First-principles data

Task: estimate the HSEsol result for CsRb3Na2As2 (P3m1).
Answer: calculated band gap 0.61 eV

Task: estimate the HISS result for BaMgAu2Zn (I-4m2).
Answer: calculated band gap 0.00 eV

Task: estimate the r2SCAN-L result for AsSb2P3 (Cm).
Answer: calculated band gap 0.30 eV

Task: estimate the HISS+SOC result for PtAl4Ge (P4/mmm).
Answer: calculated band gap 0.00 eV

Task: estimate the HSE06 result for the (0 0 1) facet of Pd6NiIn5 (Immm) (12.9-Å-thick slab).
Answer: calculated band gap 0.00 eV

Q: What does HISS give for the (1 0 0) facet of Fr2TaOCl5 (I4mm) (14.2-Å-thick slab)?
A: The calculated band gap is 4.78 eV.

Task: estimate the HISS result for Cd3Zn2Se5 (Cm).
Answer: calculated band gap 2.15 eV
In the lab, Cd0.6Zn0.4Se (alloy, hexagonal wurtzite, P63mc) shows a band gap of 2.2 eV (film, 300 K, optical transmission).

Task: estimate the r2SCAN result for the (100) surface of HfFeNiSi2 (I-4m2) (7.4 Å film).
Answer: calculated band gap 0.00 eV

Q: What does r2SCAN give for Ga6NSbP2As2 (Pm)?
A: The calculated band gap is 0.00 eV.

Task: estimate the HSE06+D3 result for a free-standing 2D crystal of VPO5 (P4/nmm) (2 layers thick).
Answer: calculated band gap 3.17 eV

Task: estimate the PBEsol+DMFT result for MoSiGe (P3212).
Answer: calculated band gap 0.00 eV

Task: estimate the r2SCAN result for the (1 0 0) facet of LaAu2Ag2 (I4/mmm) (4.0-Å-thick slab).
Answer: calculated band gap 0.00 eV

Task: estimate the HSE06 result for the (11-20) surface of CaLaPTe (R3m) (19.5 Å film).
Answer: calculated band gap 1.27 eV

Task: estimate the MS-B86bl result for a (100)-oriented slab of BaPt2Ga2 (slab thickness of about 9 Å).
Answer: calculated band gap 0.00 eV

Q: What does LDA give for the (1 0 0) facet of RbLiCl2 (Cmcm) (4.1-Å-thick slab)?
A: The calculated band gap is 4.48 eV.

Task: estimate the HSE06 result for the (11-20) facet of CaHSBr (P6_3mc) (8.7-Å-thick slab).
Answer: calculated band gap 5.16 eV

Task: estimate the HISS result for LaRhGa3 (I4mm).
Answer: calculated band gap 0.00 eV

Task: estimate the HSE06 result for AgZn4 (I4/m).
Answer: calculated band gap 0.00 eV

Q: What does HSE06 give for LaZrSi (P4/nmm)?
A: The calculated band gap is 0.00 eV.

Q: What does HSE06 give for CuAlBr4 (C2)?
A: The calculated band gap is 4.17 eV.
In experiments on CuAlBr4 (P-42c), the optical gap is 4.39 eV (powder, diffuse reflectance onset).

Task: estimate the PBEsol result for the (001) surface of SnS (P4/nmm) (5.7 Å film).
Answer: calculated band gap 1.22 eV
In the lab, bulk SnS (alpha-SnS, orthorhombic Pnma) shows a band gap of 1.05 eV.

Q: What does PBEsol give for Nb4AlGeC2 (P-6m2)?
A: The calculated band gap is 0.00 eV.

Q: What does PBEsol give for the (1 0 0) facet of Cs2IrFCl5 (I4mm) (3.6-Å-thick slab)?
A: The calculated band gap is 0.00 eV.

Q: What does vdW-DF3-opt2 give for a free-standing 2D crystal of PdTaF6 (C2/m) (2 layers thick)?
A: The calculated band gap is 0.00 eV.

Task: estimate the HISS result for a (101)-oriented slab of Nb5Ga3 (t ≈ 11 Å, outermost Nb atoms replaced with Ta).
Answer: calculated band gap 0.00 eV

Task: estimate the GW (G0W0@r2SCAN) result for the (0 1 0) facet of LiSrAs (Pnma) (6.7-Å-thick slab).
Answer: calculated band gap 2.21 eV

Q: What does MS1 give for CoPt3Ni2 (C2/m)?
A: The calculated band gap is 0.00 eV.

Q: What does HISS give for CaAgPb2 (P4/nmm)?
A: The calculated band gap is 0.00 eV.

Task: estimate the BEEF-vdW result for the (1 0 0) facet of SrAgIn2Sn (I4mm) (9.2-Å-thick slab).
Answer: calculated band gap 0.00 eV

Task: estimate the HSE06 result for Pd7InSb2As2 (C2/m).
Answer: calculated band gap 0.00 eV

Task: estimate the PBEsol result for the (001) surface of In4Sn (P4/nbm) (13.1 Å film).
Answer: calculated band gap 0.00 eV

Task: estimate the HSE06 result for the (0 0 1) facet of CoRuP2 (P2_1/m) (11.5-Å-thick slab).
Answer: calculated band gap 0.00 eV